DFT (PBE) run on NiCo5Pd2 [P3m1, no. 156], (0001)-plane biaxial strain: +3% finished: N(E) within ~0.2 eV of EF = 1.095 states/eV per atom, spin polarization near the Fermi level = -66.62 %, largest single-site spin moment (m_max) = 1.917 μB, energy relative to the unstrained structure = 23.25 meV/atom, avg. in-plane stress (+ = tension) = 9.450 GPa
LAK run on CuPt-type GaAs0.5Sb0.5 (remark: doubtful) finished: N(E) within ~0.2 eV of EF = 0.009 states/eV per atom
DFT (PBE) run on ZnTiNSb [P3m1, no. 156] finished: N(E) within ~0.2 eV of EF = 0.559 states/eV per atom, ⟨vF⟩ = 2.387 10⁵ m/s
DFT (PBEsol) run on ordered W0.5Mo0.5S3 [P4mm, no. 99] finished: N(E) within ~0.2 eV of EF = 0.269 states/eV per atom
DFT (PBEsol) run on Rh3Al [P-6m2, no. 187], in the unit cell of Co3Al finished: N(E) within ~0.2 eV of EF = 0.892 states/eV per atom, ⟨vF⟩ = 3.674 10⁵ m/s, polarization-averaged intraband plasma energy = 6.407 eV, basal-plane Drude plasma energy ħω_p = 7.106 eV, Drude plasma frequency for light polarized along c = 4.709 eV, ρ × λ (directional average) = 6.335 10⁻¹⁶ Ω m²
SCAN run on MnFePt6 [P4/mmm, no. 123] finished: N(E) within ~0.2 eV of EF = 0.580 states/eV per atom, spin polarization near the Fermi level = 7.99 %, largest single-site spin moment (m_max) = 4.059 μB
DFT (PBE) run on FeO [Fm-3m, no. 225], (001)-plane biaxial strain: +0.5% finished: N(E) within ~0.2 eV of EF = 0.637 states/eV per atom, ⟨vF⟩ = 3.179 10⁵ m/s, spin polarization near the Fermi level = -96.45 %, largest single-site spin moment (m_max) = 3.578 μB [experiment: FeO (Fm-3m): ordered moment = 4.03 μB (for Fe, for the composition Fe₀.₉₉O, at 8 K, by neutron diffraction, on a powder)]
r2SCAN meta-GGA run on LaIn2Sn [P4/mmm, no. 123], in the unit cell of LaSnPb2 (remark: doubtful) finished: N(E) within ~0.2 eV of EF = 0.639 states/eV per atom, ⟨vF⟩ = 5.611 10⁵ m/s
r2SCAN meta-GGA run on NbGe2Sb [R3m, no. 160] finished: N(E) within ~0.2 eV of EF = 0.570 states/eV per atom, ⟨vF⟩ = 3.350 10⁵ m/s
AM05 run on ordered Ba0.5Sr0.5RuO3 [Amm2, no. 38], applied [001]–[010] shear of +4.5% finished: N(E) within ~0.2 eV of EF = 0.602 states/eV per atom
PW91 run on orthorhombic PtSi [Pnma] finished: N(E) within ~0.2 eV of EF = 0.233 states/eV per atom
DFT (PBE) run on AgSbS2 [Pmmm, no. 47], (001)-plane biaxial strain: +2.4% finished: N(E) within ~0.2 eV of EF = 0.561 states/eV per atom, ⟨vF⟩ = 5.062 10⁵ m/s